First-principles data

[PBEsol] ScGa2BP4 [Pm]: volume = 19 Å³ per atom
[PBEsol] ordered NaTa0.5Nb0.5O3 [Fm-3m]: Poisson's ratio (Hill average) = 0.265, longitudinal speed of sound in a polycrystal = 7.891 km/s, transverse speed of sound in a polycrystal = 4.463 km/s, elastic Debye temperature = 640.4 K
[PET-OMat-S (machine-learned potential)] ZrPt7Si5Ge3 [Pm]: lowest optical phonon at the zone centre (negative if imaginary) = 30.30 cm⁻¹
[LDA] WMoS3Se, sheet, +1.6% uniaxial strain in its plane, at right angles to a shortest lattice vector (remark: doubtful): electron affinity = 4.6 eV
[PBEsol] Fe-Co-Mn compound Fe3Co2Mn [P4/mmm] (remark: doubtful: it includes the strain energy of another functional's geometry): energy of formation = 0.1 eV per atom
[PBEsol] ordered In0.5Al0.5P [P-4m2]: calculated smallest direct gap = 1.475 eV [lab value: In0.5Al0.5P (zincblende random alloy, F-43m): smallest direct gap = 2.6 eV (film, low-temperature optical absorption)]
[PBE] lithium bismuth tin oxide LiBiSn2O6 [P4/mmm] (remark: doubtful): hole mass (harmonic mean over directions) = 1.636 m_e
[EAM (force field)] Pt-Cu compound PtCu5 [C2/m]: volume = 12 Å³ per atom
[MS2] thorium copper hydride ThCu2H2 [P6/mmm]: calculated band gap = 0.0 eV
[PBE] B1 titanium carbide, +3% biaxial strain in the (111) plane, other dimensions held (remark: doubtful): mean Fermi velocity = 5.176 10⁵ m/s
[PBE] TiSiO4 [Cmmm], -1% biaxial strain in the (001) plane: hole mass (harmonic mean over directions) = 1.723 m_e, energy relative to the unstrained cell = 2.419 meV/atom, mean in-plane stress, positive in tension = -4.276 GPa
[PBEsol] Cd4Mg2S3Se3 [P3m1]: hole mass (harmonic mean over directions) = 0.400 m_e
[LDA] MnSb [P63/mmc], at 7.5 GPa: calculated band gap = 0.0 eV
[AM05] PtPdSe2S2, sheet, +0.8% biaxial strain in its plane (remark: doubtful): hole mass (harmonic mean over directions) = 1.940 m_e
[PBEsol] 2H-ScCuO2 [P63/mmc], +1.6% biaxial strain in the (0001) plane, other dimensions held: calculated band gap = 2.4 eV [lab value: unstrained ScCuO2 (3-layer polytype, R-3m): optical gap = 3.88 eV (powder, UV-vis absorption spectra)]
[PW91] LiBr [P63/mmc]: calculated smallest direct gap = 4.888 eV [lab value: LiBr (NaCl structure, Fm-3m): band gap = 7.95 eV]